DFT results

According to DFT (PBEsol), an ultrathin sheet of rhombohedral MgSnGe<sub>2</sub>O<sub>6</sub> (space group R3, #146) (3 ML) (remark: doubtful) has an electron affinity (EA) of 2.9 eV.
According to DFT (LDA), a (111)-oriented cubic intermetallic Ag<sub>3</sub>ZnIn<sub>8</sub> surface (space group Pm-3m, #221) (7.5 Å thin film) has a workfunction of 4.2 eV.
At the r²SCAN+rVV10 level, a (010)-oriented orthorhombic VW<sub>2</sub>GeSi<sub>5</sub> surface (space group Fmm2, #42) (13.6 Å thin film) (remark: doubtful: it includes the strain energy of another functional's geometry) shows a specific surface energy of 2.8 J/m^2.
According to hybrid DFT (HSE06), a neutral hydrogen interstitial (H<sub>i</sub>) in tetragonal rubidium potassium niobium oxide (Rb<sub>2</sub>KNbO<sub>4</sub>) (space group I-42m, #121) (32-atom cell, μ<sub>i</sub> = μ<sub>i</sub>(pure element)) (remark: doubtful: it includes the strain energy of another functional's geometry) has a formation energy of 1.6 eV.
At the HISS level, a bismuth-on-antimony substitution (Bi<sub>Sb</sub>) in trigonal K<sub>2</sub>Pb<sub>2</sub>AsSb (space group P3m1, #156) (substitution level 1/4) shows a calculated width of the largest electronic gap close to E<sub>F</sub> of 0.650 eV and a calculated E<sub>gap</sub> (HOMO-LUMO) of 0.650 eV.
According to hybrid DFT (HSE06), the (110) surface of ScSeS (space group C2/m) (14.5 Å film) has a nearest-neighbor distance averaged over all atoms of 2.459 Å, a film thickness (nucleus to nucleus) of 13.40 Å and a shortest interatomic distance of 2.351 Å.
At the DFT (r2SCAN) level, a neutral vacancy on the cadmium sublattice (V<sub>Cd</sub>) (site 3 of 4) in trigonal Cd<sub>4</sub>Hg<sub>2</sub>Se<sub>3</sub>Te<sub>3</sub> (space group P3m1, #156) (36-atom cell, μ<sub>i</sub> = μ<sub>i</sub>(pure element)) (remark: doubtful) shows a formation energy of 3.5 eV.
According to DFT (PBEsol), a (001)-oriented monoclinic intermetallic V<sub>3</sub>WCr surface (space group C2/m, #12) (11.7 Å thin film) has a density of states within about 0.2 eV of the Fermi energy of 0.993 states/eV per atom.
According to PET-MAD-S 1.6 (machine-learned potential), the (100) surface of K2HOBr (space group P21/m) (12.6 Å film) has a specific surface energy of 0.2 J/m^2.
At the rev-vdW-DF2 level, a neutral vacancy on the barium sublattice (V<sub>Ba</sub>) (14-fold site) in orthorhombic intermetallic Ba<sub>5</sub>Pt<sub>2</sub>In (space group Fmmm, #69) (32-atom cell, μ<sub>i</sub> = μ<sub>i</sub>(pure element)) (remark: doubtful: it includes the strain energy of another functional's geometry) shows a formation energy of 0.7 eV.
At the DFT (LDA) level, tetragonal rubidium palladium hydride (Rb<sub>2</sub>PdH<sub>2</sub>) (space group I4/mmm, #139) shows an electron effective mass m* of 0.31 m0.
According to DFT (r2SCAN), the (010) face of monoclinic gallium vanadium oxide (Ga<sub>2</sub>V<sub>2</sub>O<sub>7</sub>) (space group C2/m, #12) (8.5 Å thin film) has a VBM depth below vacuum of 5.2 eV.
According to DFT (r2SCAN), a neutral Y vacancy (site 1 of 3) in Y6ScAlN8 (space group R-3m) (48-atom cell) (remark: doubtful: the moment doesn't fit the electron count, so bands are partly filled on this k-mesh) has a total spin magnetic moment of the cell of 2.261 μB and a maximum site-projected spin moment of 0.365 μB.
At the DFT (r2SCAN) level, a (100)-oriented tetragonal Sn<sub>4</sub>GeTe<sub>5</sub> surface (space group I4, #79) (14.7 Å thin film) shows a specific surface energy of 0.2 J/m^2.
At the HSE12 level, a phosphorus-on-bismuth substitution (P<sub>Bi</sub>) in rhombohedral intermetallic SrPd<sub>2</sub>Bi (space group R-3m, #166) (substitution level 1/8) (remark: doubtful) shows a density of states within about 0.4 eV of the Fermi energy of 0.326 states/eV per atom.
At the vdW-DF-C09 level, a (010) film of TlCdSb (about 10 Å thick, with Hg for the outermost Tl) shows a workfunction of 4.3 eV.
According to DFT (PBEsol), a (100)-oriented tetragonal intermetallic Mg<sub>6</sub>AuZn surface (space group I4/mmm, #139) (9.1 Å thin film) has a specific surface energy of 0.8 J/m^2.
According to DFT (r2SCAN), monoclinic CdZnHg<sub>2</sub>Se<sub>3</sub>Te (space group Cm, #8) has a Hill-averaged shear modulus G<sub>H</sub> of 16.68 GPa, a Young's modulus (Voigt–Reuss–Hill average) of 45.04 GPa, a maximum phonon frequency at Γ (simulation cell) of 192.3 cm⁻¹, an energy of mixing ΔE<sub>mix</sub> (reference states: CdHg<sub>3</sub>Se<sub>3</sub>Te and CdZn<sub>3</sub>Se<sub>3</sub>Te, both in space group R3m) of 3.847 meV atom⁻¹, a polycrystalline Poisson's ratio ν (Hill average) of 0.350 and a polycrystalline P-wave velocity of 3.275 km/s.
According to HSE03, the (10-11) surface of Mo3N2 (space group R-3c) (6.2 Å film) has a density of states within about 0.2 eV of the Fermi energy of 0.506 states/eV per atom.
According to DFT (r2SCAN), a neutral lithium interstitial (Li<sub>i</sub>) in orthorhombic Ca<sub>2</sub>GeP<sub>2</sub> (space group Cmc2<sub>1</sub>, #36) (30-atom supercell) has a maximum atomic displacement in the host lattice of 0.325 Å.
According to PBEsol+DMFT, an aluminum-on-germanium substitution (Al<sub>Ge</sub>) in tetragonal titanium germanide (Ti<sub>2</sub>Ge) (space group I4/mcm, #140) (substitution level 1/8) has a highest long-lived on-site d-electron moment in the paramagnetic (PM) phase of 0.063 μB and an instantaneous d-shell moment (maximum over sites) of 1.653 μB.
According to DFT (r2SCAN), Sb substituting for Te (next to 1 Ag, 1 Cu and 2 In) in Ag3CuIn4Te8 (space group P-4) (1 in 16) has a substitution energy E<sub>sub</sub> of 1.1 eV.
According to DFT (r2SCAN), a (10-11)-oriented trigonal intermetallic Co<sub>2</sub>Ag surface (space group P-3m1, #164) (8.9 Å thin film) has a nearest-neighbor distance averaged over all atoms of 2.466 Å, a film thickness (nucleus to nucleus) of 7.876 Å and a shortest interatomic distance of 2.370 Å.
At the DFT (PBEsol) level, the (100) face of tetragonal titanium molybdenum nitride (Ti<sub>4</sub>MoN<sub>4</sub>) (space group I4/m, #87) (13.2 Å thin film) shows a density of states within about 0.2 eV of the Fermi energy of 0.461 states/eV per atom.
According to hybrid DFT (HSE06), hexagonal intermetallic Hf<sub>3</sub>Pt<sub>2</sub>Ag<sub>3</sub> (space group P-62m, #189) has a formation energy of -0.6 eV per atom.
At the BEEF-vdW level, a (010)-oriented orthorhombic intermetallic NbRu<sub>4</sub>CuAl<sub>4</sub> surface (space group Amm2, #38) (4.2 Å thin film) shows a workfunction of 4.8 eV.
At the HSE06+D3(BJ) level, an ultrathin sheet of monoclinic Mo<sub>2</sub>Se<sub>3</sub>Te (space group Pm, #6) (1L) shows a calculated bandgap of 0.3 eV. Experimentally, Mo2Se3Te (alloy, P63/mmc) has an optical gap of 1.42 eV (1 layer, photoluminescence peak).
According to hybrid DFT (HSE06), a (110)-oriented tetragonal intermetallic LaYInGa surface (space group P4mm, #99) (7.8 Å thin film) (remark: doubtful: it includes the strain energy of another functional's geometry) has a specific surface energy of 1.0 J/m^2.
At the PBEsol+DMFT level, an ultrathin sheet of trigonal cobalt nickel telluride (Co<sub>2</sub>NiTe<sub>6</sub>) (space group P-31m, #162) (2 ML) shows a highest long-lived on-site d-electron moment in the paramagnetic (PM) phase of 0.075 μB, an instantaneous d-shell moment (maximum over sites) of 1.308 μB and a quasiparticle mass enhancement 1/Z of 1.113.
According to DFT (r2SCAN), MgAgSb (space group I-4c2) has a formation energy of -0.3 eV per atom.
According to PBEsol+DMFT, a neutral boron interstitial (B<sub>i</sub>) in trigonal intermetallic CoAl<sub>11</sub> (space group P-3m1, #164) (48-atom supercell) has a highest long-lived on-site d-electron moment in the paramagnetic (PM) phase of 0.353 μB and an instantaneous d-shell moment (maximum over sites) of 1.367 μB.
According to SOGGA, an ultrathin sheet of monoclinic hafnium zirconium titanium sulfide (Hf<sub>2</sub>ZrTi<sub>2</sub>S<sub>10</sub>) (space group C2/m, #12) (1L) has a calculated E<sub>g</sub> (direct) of 0.516 eV.